Calculated properties

Nb-Mo compound NbMo$_{3}$ [Cmmm], under uniaxial strain of -2% in the [010] direction by DFT (r2SCAN) -> volume 16.1 Å³ per atom
ordered Cd$_{0.5}$Hg$_{0.5}$S$_{0.5}$Se$_{0.5}$ [P3m1] by DFT (LDA) -> volume 25.9 Å³ per atom
ZrSi$_{2}$O$_{6}$ [C2], under uniaxial strain of +1.2% in the [010] direction by PET-MAD-S 1.6 (machine-learned potential) -> volume 15.7 Å³ per atom
ordered Ge$_{0.625}$Si$_{0.375}$ [P3m1], (0001) in-plane biaxial strain of +2.4% by PET-OMat-S (machine-learned potential) -> volume 23.3 Å³ per atom
Fe2PdNi [P3m1], at 15 GPa by PET-OMat-S (machine-learned potential) -> volume 11.1 Å³ per atom
ZrPtGe2 [Pmn21], +1.2% biaxial strain in the (010) plane by PET-MAD-S 1.6 (machine-learned potential) -> volume 18.1 Å³ per atom
Ti2VO5 [Cmcm] by PBE+U -> volume 12.0 Å³ per atom
K [Fm-3m] by PET-OMat-S (machine-learned potential) -> volume 73.6 Å³ per atom [expt.: K (Im-3m): volume 71.77 Å³/atom (66 K, diffraction)]
Ta2TiC3 [P-3m1], +1.5% uniaxial strain along [0001] by DFT (PBEsol) -> volume 10.7 Å³ per atom
Nb-Ru-Ir-Co compound NbRuIrCo [Pmmm] by RPBE -> volume 14.3 Å³ per atom
scandium tantalum oxide ScTaO$_{4}$ [P$\bar{4}$m2] by r2SCAN+D3(BJ) -> volume 10.4 Å³ per atom
layered Li$_{2}$MnO$_{3}$, under uniaxial strain of -1.5% in the [100] direction by MACE-MPA-0 (machine-learned potential) (remark: not the ground state) -> volume 8.6 Å³ per atom [expt.: unstrained Li2MnO3 (C2/m): volume 8.24 Å³/atom (diffraction)]
hafnium vanadium nitride Hf$_{2}$V$_{2}$N$_{3}$ [R3m] by DFT (PBEsol) -> volume 11.1 Å³ per atom
cerium iron cobalt germanide CeFeCoGe$_{2}$ [I$\bar{4}$m2], (001) in-plane biaxial strain of +1% by PET-OMat-S (machine-learned potential) -> volume 16.7 Å³ per atom
GaNi2Al [Fm-3m] by PET-OMat-S (machine-learned potential) -> volume 12.1 Å³ per atom
hafnium titanium vanadium nitride Hf$_{2}$TiVN$_{4}$ [P4mm], under uniaxial strain of -1.2% in the [100] direction by DFT (r2SCAN) -> volume 10.5 Å³ per atom
PbSiGe$_{2}$ [P1], P1-type order, 58% pairs of dissimilar atoms by PET-OMat-S (machine-learned potential) -> volume 27.1 Å³ per atom
K$_{2}$ReCl$_{3}$Br$_{3}$ [R3m] by MACE-MPA-0 (machine-learned potential) -> volume 31.6 Å³ per atom
low clinoenstatite MgSiO$_{3}$ by rigid-ion Morse (force field) -> volume 10.7 Å³ per atom [expt.: volume 10.61 Å³/atom (diffraction)]
ordered Hf$_{0.5}$Ti$_{0.5}$N [P4/mmm], (100) in-plane biaxial strain of -0.5% by PET-OMat-S (machine-learned potential) -> volume 10.7 Å³ per atom
Cs-V-Pt-Au compound CsV$_{2}$PtAu [P2$_{1}$/c] by DFT (PBE) -> volume 27.0 Å³ per atom
ordered Mg$_{2}$Ge$_{0.5}$Si$_{0.5}$O$_{4}$ [P3m1], (10$\bar{1}$0) in-plane biaxial strain of +1.5% by SevenNet-l3i5 (machine-learned potential) -> volume 11.3 Å³ per atom
Mn-Pd-Al compound MnPd$_{2}$Al [I4/mmm] by DFT (PBEsol) (remark: not the ground state) -> volume 14.2 Å³ per atom
Mo6TlS8 [R-3] by GFN1-xTB (tight binding) -> volume 20.3 Å³ per atom
gold lead phosphide Au$_{2}$PbP$_{2}$ [Cmcm] by DFT (r2SCAN) -> volume 21.2 Å³ per atom [expt.: volume 20.64 Å³/atom (diffraction)]
greenockite (CdS), (0001) in-plane biaxial strain of +2% by DFT (PBEsol) -> volume 25.3 Å³ per atom [expt.: unstrained CdS (P63mc): volume 25.12 Å³/atom (diffraction)]
NbMo4 [R-3m] by DFT (PBEsol) -> volume 16.2 Å³ per atom
ordered In$_{0.5}$Ga$_{0.5}$Sb [P3m1] by DFT (PBEsol) -> volume 31.5 Å³ per atom
silver bismuth niobium oxide AgBiNb$_{2}$O$_{7}$ [I$\bar{4}$m2], at a pressure of 2.5 GPa by PET-MAD-S 1.6+D3(BJ) (machine-learned potential) -> volume 14.0 Å³ per atom
ordered Ga$_{0.5}$Al$_{0.5}$As [P3m1] by DFT (r2SCAN) -> volume 22.8 Å³ per atom
lead silicide PbSi$_{5}$ [C2/m] by PET-OMat-S (machine-learned potential) -> volume 23.3 Å³ per atom
ordered Ga$_{0.5}$Al$_{0.5}$N [Pna2$_{1}$] by MACE-MPA-0 (machine-learned potential) -> volume 11.2 Å³ per atom